orthorhombic Bi$_2$TeO$_6$ (No. 68) | r2SCAN meta-GGA | average volume per atom: 14.4 Å^3/atom
cubic Li$_6$PO$_5$Br (No. 216) | SevenNet-l3i5 (machine-learned potential) | average volume per atom: 11.4 Å^3/atom
Ir3RhCu (Cm) | r2SCAN meta-GGA | average volume per atom: 13.6 Å^3/atom
trigonal NbHfC (No. 156) | DFT-LDA | average volume per atom: 14.4 Å^3/atom
tetragonal ordered LiMg$_{0.5}$Zn$_{0.25}$Cd$_{0.25}$As (No. 121) | SCAN | average volume per atom: 19.1 Å^3/atom
tetragonal Sc$_3$Ru$_2$Al (No. 123) | PET-OMat-S (machine-learned potential) | average volume per atom: 17.6 Å^3/atom
rhombohedral ordered In$_{0.2}$Ga$_{0.6}$Al$_{0.2}$N (No. 160), (0001) in-plane biaxial strain of -0.8% | r2SCAN meta-GGA | average volume per atom: 11.8 Å^3/atom
L10 MnPd (No. 123), ε_[001] = +3%, uniaxial | HSE06 hybrid DFT | average volume per atom: 15.6 Å^3/atom; vs measured: unstrained MnPd (P4/mmm): volume 14.84 Å³/atom (diffraction)
trigonal ordered Al$_{0.75}$Ga$_{0.25}$SF (No. 156) | r²SCAN+D3(BJ) | average volume per atom: 19.0 Å^3/atom
rhombohedral CsRbHCl (No. 160), (0001) in-plane biaxial strain of +0.8% | HSE06 hybrid DFT | average volume per atom: 35.7 Å^3/atom
tetragonal germanium disulfide (No. 122), ε_[110] = -2.4%, uniaxial | r2SCAN meta-GGA | average volume per atom: 23.8 Å^3/atom; vs measured: unstrained GeS2 (I-42d): volume 22.88 Å³/atom (diffraction)
monoclinic C$_2$HgN$_2$Se$_2$ (No. 14) | PET-MAD-S 1.6+D3(BJ) (machine-learned potential) | average volume per atom: 21.3 Å^3/atom
cubic SiC$_2$N$_4$ (No. 224), at 3 GPa | DFT (PBEsol) | average volume per atom: 20.6 Å^3/atom
rhombohedral Ni$_4$Au (No. 166) | HSEsol (remark: doubtful: the cell isn't fully relaxed) | average volume per atom: 12.4 Å^3/atom
rhombohedral ordered Hf$_{0.5}$Zr$_{0.5}$Sb$_{0.5}$P$_{0.5}$ (No. 160) | LAK | average volume per atom: 21.5 Å^3/atom
AsSeF (P21/m) | rev-vdW-DF2 | average volume per atom: 21.0 Å^3/atom
rock-salt HfN (Fm-3m), +1.6% uniaxial strain along [111] | optB88-vdW | average volume per atom: 11.6 Å^3/atom; vs measured: unstrained HfN (Fm-3m): volume 11.53 Å³/atom (diffraction)
α-NbPd$_3$ | r2SCAN meta-GGA | average volume per atom: 15.3 Å^3/atom; vs measured: volume 15.01 Å³/atom (diffraction)
monoclinic InGaS$_2$Se (No. 8), (001) in-plane biaxial strain of +1.5% | r2SCAN meta-GGA | average volume per atom: 25.7 Å^3/atom
rhombohedral ScSbMn$_2$O$_6$ (No. 146) | HISS (remark: not the ground state) | average volume per atom: 11.4 Å^3/atom
orthorhombic WMo$_2$Si$_6$ (No. 21) | PET-OMAD-S (machine-learned potential) | average volume per atom: 13.2 Å^3/atom
PdP2O6 (Pmna) | MACE-MPA-0 (machine-learned potential) | average volume per atom: 15.3 Å^3/atom; vs measured: volume 13.41 Å³/atom (diffraction)
trigonal ordered In$_{0.5}$Ga$_{0.5}$P$_{0.75}$As$_{0.25}$ (No. 156) | DFT-LDA | average volume per atom: 22.9 Å^3/atom
tetragonal Mg$_3$Pt$_2$Cu (No. 123) | DFT (PBEsol) | average volume per atom: 15.3 Å^3/atom
Cu3Au-type NbIr$_3$, ε_[110] = +1%, uniaxial | HSE06 hybrid DFT | average volume per atom: 14.7 Å^3/atom; vs measured: unstrained NbIr3 (Pm-3m): volume 14.75 Å³/atom (diffraction)
HfTiGe2O8 (I-4), at 2 GPa | DFT (PBEsol) | average volume per atom: 9.8 Å^3/atom
orthorhombic HfW$_2$C$_2$ (No. 71) | r2SCAN meta-GGA | average volume per atom: 12.8 Å^3/atom
KAgSe (P63/mmc) | DFT-LDA | average volume per atom: 25.2 Å^3/atom; vs measured: KAgSe (P4/nmm): volume 25.84 Å³/atom (diffraction)
matlockite-type PbFBr | HSE06 hybrid DFT | average volume per atom: 23.2 Å^3/atom; vs measured: volume 22.10 Å³/atom (diffraction)
tetragonal TaNbAu (No. 129) | SG4 | average volume per atom: 17.3 Å^3/atom
tetragonal aluminum arsenate (No. 82) | r2SCAN meta-GGA | average volume per atom: 16.4 Å^3/atom; vs measured: AlAsO4 (P3121): volume 13.61 Å³/atom (173 K, diffraction)
rhombohedral InB$_4$NAs$_4$ (No. 160), (10$\bar{1}$0) in-plane biaxial strain of -1.2% | MACE-MPA-0 (machine-learned potential) | average volume per atom: 14.2 Å^3/atom